Calculated properties

When Zn3In2Se6 [R3] (+2.25% uniaxial strain along [11-20]) is calculated with DFT-HSE06, the lattice constant a is 7.038 Å, the lattice constant c is 19.96 Å, the density is 5.158 g/cm³, the mean distance to the nearest neighbour is 2.488 Å, the shortest distance from Se to its first shell of neighbours is 2.411 Å and the longest distance from Se to its first shell of neighbours is 2.640 Å.
We ran DFT-r2SCAN on HfZrGa2 [C2] (-1.5% biaxial strain in the (100) plane) and found that its lattice constant a is 20.42 Å, its lattice constant b is 5.361 Å, its lattice constant c is 5.361 Å, its density is 9.262 g/cm³, its mean distance to the nearest neighbour is 2.626 Å and its shortest distance from Hf to its first shell of neighbours is 2.763 Å.
We ran DFT-PBEsol on cubic GaNiCr4S8 [F-43m, no. 216] and found that its lattice constant a is 9.722 Å, its density is 4.286 g/cm³ and its mean distance to the nearest neighbour is 2.261 Å.
We ran DFT-PBEsol on monoclinic Ni2Ru2CoRh [Cm, no. 8] (at 8 GPa) and found that its lattice constant a is 5.169 Å, its lattice constant b is 8.213 Å, its lattice constant c is 6.720 Å, its density is 11.42 g/cm³, its mean distance to the nearest neighbour is 2.488 Å and its shortest distance from Rh to its first shell of neighbours is 2.530 Å.
We ran DFT-r2SCAN on tetragonal Ga2MoTi2 [P4/mbm, no. 127] and found that its lattice constant a is 6.771 Å, its lattice constant c is 3.418 Å, its density is 7.017 g/cm³ and its mean distance to the nearest neighbour is 2.522 Å.
When wurtzite-derived BeSiN2 (+0.75% biaxial strain in the (001) plane) is calculated with DFT-HSE06, the lattice constant a is 4.999 Å, the lattice constant b is 5.771 Å, the lattice constant c is 4.649 Å, the density is 3.225 g/cm³, the mean distance to the nearest neighbour is 1.746 Å and the shortest distance from Si to its first shell of neighbours is 1.738 Å. Experiment gives BeSiN2 (Pna21) a = 4.977, b = 5.747, c = 4.674 Å (diffraction, on the paper's own axes). Experiment gives unstrained BeSiN2 (Pna21) a density of 3.24 g/cm³ (298 K, X-ray).
We ran DFT-PBEsol on IrNi4CuAl4 [Cm] (+1.5% biaxial strain in the (100) plane) and found that its lattice constant a is 13.25 Å, its lattice constant b is 3.934 Å, its lattice constant c is 5.097 Å, its density is 8.172 g/cm³, its mean distance to the nearest neighbour is 2.453 Å and its shortest distance from Cu to its first shell of neighbours is 2.511 Å.
When monoclinic Pd3PtP [C2/m, no. 12] (+1% biaxial strain in the (001) plane) is calculated with DFT-r2SCAN, the lattice constant a is 7.884 Å, the lattice constant b is 7.947 Å, the lattice constant c is 5.277 Å, the density is 11.82 g/cm³, the mean distance to the nearest neighbour is 2.394 Å and the shortest distance from Pt to its first shell of neighbours is 2.393 Å.
We ran DFT-HSE06 on Cs2RbTl3I6 [C2/m] and found that its lattice constant a is 9.069 Å, its lattice constant b is 15.70 Å, its lattice constant c is 9.069 Å, its density is 4.709 g/cm³, its mean distance to the nearest neighbour is 3.627 Å and its β of the conventional cell is 109.5 °.
We ran DFT-PBEsol on A-type Tb2O3 and found that its lattice constant a is 3.668 Å, its lattice constant c is 5.765 Å, its density is 9.041 g/cm³, its mean distance to the nearest neighbour is 2.275 Å, its shortest distance from Tb to its first shell of neighbours is 2.206 Å and its longest distance from Tb to its first shell of neighbours is 2.549 Å. Measurements on Tb2O3 (cubic, Ia-3) find a density of 7.9 g/cm³.
When monoclinic ordered Hf0.5Zr0.5Ta2MoC3 [Pm, no. 6] (+0.75% biaxial strain in the (010) plane) is calculated with DFT-r2SCAN, the lattice constant a is 5.455 Å, the lattice constant b is 3.112 Å, the lattice constant c is 10.52 Å, the density is 11.87 g/cm³, the mean distance to the nearest neighbour is 2.201 Å and the shortest distance from Ta to its first shell of neighbours is 2.166 Å.
When orthorhombic CrTi6Sb2 [Amm2, no. 38] is calculated with DFT-PBEsol, the lattice constant a is 3.377 Å, the lattice constant b is 12.60 Å, the lattice constant c is 7.257 Å, the density is 6.267 g/cm³, the mean distance to the nearest neighbour is 2.635 Å and the shortest distance from Sb to its first shell of neighbours is 2.819 Å.
We ran DFT-r2SCAN on Zr6ZnSb2 [P-62m] (at 3 GPa) and found that its lattice constant a is 7.648 Å, its lattice constant c is 3.808 Å, its density is 7.372 g/cm³, its mean distance to the nearest neighbour is 2.843 Å, its shortest distance from Zr to its first shell of neighbours is 2.668 Å and its longest distance from Zr to its first shell of neighbours is 3.300 Å.
When orthorhombic PtNiRh6 [Cmmm, no. 65] is calculated with DFT-r2SCAN, the lattice constant a is 5.363 Å, the lattice constant b is 7.580 Å, the lattice constant c is 5.367 Å, the density is 13.26 g/cm³ and the mean distance to the nearest neighbour is 2.651 Å.
When C2H6N10O2 [P-1] (at 6 GPa) is calculated with r2SCAN+D3(BJ), the lattice constant a is 4.678 Å, the lattice constant b is 5.488 Å, the lattice constant c is 6.296 Å, the density is 2.268 g/cm³, the mean distance to the nearest neighbour is 1.203 Å and the shortest distance from H to its first shell of neighbours is 1.030 Å. In the lab, C2H6N10O2 (P-1) shows a = 4.75, b = 5.893, c = 6.704 Å (single crystal, 153.15 K, single-crystal X-ray diffraction, on the paper's own axes).
When BF2 [P21/c] (at 0.5 GPa) is calculated with HSE06+D3, the lattice constant a is 4.706 Å, the lattice constant b is 6.409 Å, the lattice constant c is 6.327 Å, the density is 2.069 g/cm³, the mean distance to the nearest neighbour is 1.322 Å and the shortest distance from B to its first shell of neighbours is 1.319 Å. Experiment gives BF2 (P21/c) a = 4.826 Å (single crystal, single-crystal X-ray diffraction, on the paper's own axes). Experiment gives BF2 (monoclinic, P21/c) at ambient pressure a density of 1.92 g/cm³ (calculated from unit cell).
When triclinic Zr2HfS5Te [P1, no. 1] (-2% biaxial strain in the (001) plane) is calculated with HSE06+D3, the lattice constant a is 6.273 Å, the lattice constant b is 6.274 Å, the lattice constant c is 7.323 Å, the density is 4.962 g/cm³, the mean distance to the nearest neighbour is 2.560 Å and the shortest distance from Hf to its first shell of neighbours is 2.509 Å.
We ran DFT-r2SCAN on rhombohedral CoGaF6 [R-3, no. 148] (+0.75% uniaxial strain along [0001]) and found that its lattice constant a is 4.904 Å, its lattice constant c is 13.32 Å, its density is 4.356 g/cm³, its mean distance to the nearest neighbour is 1.900 Å, its shortest distance from Ga to its first shell of neighbours is 1.899 Å and its longest distance from Ga to its first shell of neighbours is 1.899 Å.
When rhombohedral Al5N3PAs [R3m, no. 160] is calculated with DFT-r2SCAN, the lattice constant a is 3.384 Å, the lattice constant c is 43.00 Å, the density is 3.304 g/cm³, the mean distance to the nearest neighbour is 2.022 Å, the shortest distance from P to its first shell of neighbours is 2.230 Å and the longest distance from P to its first shell of neighbours is 2.305 Å.
We ran DFT-r2SCAN on Cr4Mo3 [C2/m] (+0.75% biaxial strain in the (001) plane) and found that its lattice constant a is 9.015 Å, its lattice constant b is 4.239 Å, its lattice constant c is 4.933 Å, its density is 8.781 g/cm³, its mean distance to the nearest neighbour is 2.554 Å and its shortest distance from Mo to its first shell of neighbours is 2.578 Å.
When a sheet of In3GaTe4 (+0.75% uniaxial strain along a shortest lattice vector) is calculated with DFT-r2SCAN, the lattice constant a is 4.302 Å, the lattice constant b is 7.391 Å, the mean distance to the nearest neighbour is 2.738 Å, the height between the outermost atoms is 5.520 Å, the shortest distance from Ga to its first shell of neighbours is 2.637 Å and the longest distance from Ga to its first shell of neighbours is 2.728 Å.
We ran DFT-PBEsol on monoclinic V2WO6 [C2, no. 5] (no spin) and found that its lattice constant a is 9.858 Å, its lattice constant b is 5.653 Å, its lattice constant c is 6.340 Å, its density is 3.589 g/cm³ and its mean distance to the nearest neighbour is 1.792 Å. In experiments on V2WO6 (trirutile, P42/mnm), the density is 6.64 g/cm³ (powder, X-ray density).
When tetragonal NiPt2Co3Pd2 [I-4m2, no. 119] is calculated with DFT-r2SCAN, the lattice constant a is 3.807 Å, the lattice constant c is 14.61 Å, the density is 13.16 g/cm³, the mean distance to the nearest neighbour is 2.633 Å, the shortest distance from Ni to its first shell of neighbours is 2.630 Å and the longest distance from Ni to its first shell of neighbours is 2.692 Å.
When tetragonal InPt6Co [P4/mmm, no. 123] (-1% biaxial strain in the (001) plane) is calculated with DFT-PBEsol (remark: not the ground state), the lattice constant a is 3.869 Å, the lattice constant c is 7.971 Å, the density is 18.71 g/cm³, the mean distance to the nearest neighbour is 2.709 Å, the shortest distance from Pt to its first shell of neighbours is 2.700 Å and the longest distance from Pt to its first shell of neighbours is 2.857 Å.